Simulation summary

We ran MACE-MPA-0 (machine-learned potential) on a sheet of TiPO3 and found that its energy of formation is -2.1 eV/atom.

When SbPO5 (space group No. 15) (+2.4% shear deformation between [010] and [100]) is calculated with optB88-vdW, the hole mass (harmonic mean over directions) is 3.798 m_e.

When HgBiO2 (space group No. 99) (under 8 GPa pressure) is calculated with PBE, the density of states within about 0.2 eV of the Fermi level is 0.901 states/eV per atom and the mean Fermi velocity is 1.808 10⁵ m/s.

When NdAlGe (space group No. 109) (+2.4% (001) biaxial strain, out-of-plane dimension fixed) is calculated with LDA, the density of states within about 0.2 eV of the Fermi level is 4.200 states/eV per atom, the spin polarisation near the Fermi level is 92.44 %, the largest spin moment on one atom is 3.111 μB, the energy relative to the unstrained cell is 12.07 meV/atom and the mean in-plane stress, positive in tension is 3.403 GPa. In experiments on unstrained NdAlGe (tetragonal LaPtSi type, I41md), the ordered moment is 3.03 μB (for Nd, 1.5 K, single crystal neutron diffraction).

When Fe3Co2Ni (space group No. 123) is calculated with r2SCAN (remark: doubtful: it includes the strain energy of another functional's geometry), the energy of formation is -0.1 eV/atom.

When ZnGeN2 (space group P-6m2) is calculated with vdW-DF, the lowest optical phonon at the zone centre (negative if imaginary) is -218.4 cm⁻¹.

We ran LDA on TiNbSi4 (space group No. 22) and found that its density of states within about 0.2 eV of the Fermi level is 0.253 states/eV per atom.

We ran rigid-ion Morse (force field) on gamma-LiAlO2 ((001) plane strained biaxially by +0.8%) and found that its energy relative to the unstrained cell is 0.427 meV/atom and its mean in-plane stress, positive in tension is 0.873 GPa.

When AgAu5AlSn (space group No. 160) is calculated with PBEsol, the density is 14.49 g/cm³, the mean distance to the nearest neighbour is 2.771 Å, the lattice constant a is 4.619 Å, the lattice constant c is 23.04 Å and the mean distance from the Au site to its first shell of neighbours is 2.969 Å.

We ran PET-MAD-S 1.6 (machine-learned potential) on Pt3IrAl4 (space group No. 146) (uniaxially strained by -2% along [0001]) and found that its energy relative to the unstrained cell is 3.581 meV/atom and its uniaxial stress, positive in tension is -4.108 GPa.

When VCrN2 (space group No. 194) is calculated with PBE (remark: doubtful), the density is 6.507 g/cm³, the mean distance to the nearest neighbour is 2.038 Å, the lattice constant a is 2.722 Å, the lattice constant c is 10.42 Å and the mean distance from the Cr site to its 6 nearest neighbours is 2.035 Å.

We ran CHGNet 0.3.0 (machine-learned potential) on CuAlCr4S8 (space group F-43m) (+1.5% biaxial strain in the (001) plane) (remark: without LO-TO splitting) and found that its top optical phonon is 319 cm-1.

We ran PET-OMat-S (machine-learned potential) on InGaNAs (space group No. 156) and found that its shear modulus (Hill average) is 26.63 GPa, its Young's modulus (Hill average) is 71.16 GPa, its elastic constant C11 is 100.4 GPa, its elastic constant C12 is 57.36 GPa, its elastic constant C13 is 46.23 GPa and its elastic constant C33 is 158.2 GPa.

We ran MACE-MPA-0 (machine-learned potential) on rutile-type ZrO2 (space group No. 136) and found that its lowest optical phonon at the zone centre (negative if imaginary) is 112.9 cm⁻¹.

We ran PBE on a sheet of AlGa2Sb3Te9 and found that its calculated band gap is 0.0 eV.

When WMo5 (space group No. 12) ((100) plane strained biaxially by +2%) is calculated with r2SCAN, the lattice constant a is 9.399 Å, the lattice constant b is 4.558 Å, the lattice constant c is 5.576 Å, the density is 11.40 g/cm³, the mean distance to the nearest neighbour is 2.692 Å and the shortest distance from W to its first shell of neighbours is 2.699 Å.

We ran rSCAN on MnGa4 (space group No. 229) and found that its largest spin moment on one atom is 1.854 μB. Experimentally, MnGa4 (Im-3m) has an ordered moment of 0.8 μB (cubic PtHg4 type, for Mn, 1.5 K, neutron powder diffraction).

When ZrBr4 (space group No. 13) ((001) plane strained biaxially by +1.5%) is calculated with r²SCAN+D3(BJ), the energy relative to the unstrained cell is 0.745 meV/atom and the mean in-plane stress, positive in tension is 0.282 GPa.

We ran RPBE on ScInO3 (space group R32) (remark: doubtful) and found that its hole mass (harmonic mean over directions) is 1.549 m_e.

When Al6N5As (space group No. 155) is calculated with r²SCAN+rVV10, the energy of formation is -0.8 eV/atom.

We ran HSE06 on hexagonal diamond Si (space group P63/mmc) and found that its calculated smallest direct gap is 1.730 eV. In the lab, Si (Fd-3m) shows a smallest direct gap of 3.4 eV (300 K).

When TaMo7 (space group No. 12) is calculated with LDA, the density of states within about 0.2 eV of the Fermi level is 0.557 states/eV per atom.

When BaAl2SnO6 (space group No. 123) is calculated with r2SCAN, the volume is 11 Å³/atom.

We ran r2SCAN on TiSn3S4Se4 (space group No. 12) ((010) plane strained biaxially by +2%) and found that its longest distance from S to its first shell of neighbours is 2.607 Å and its strain normal to the (010) plane is -1.035 %.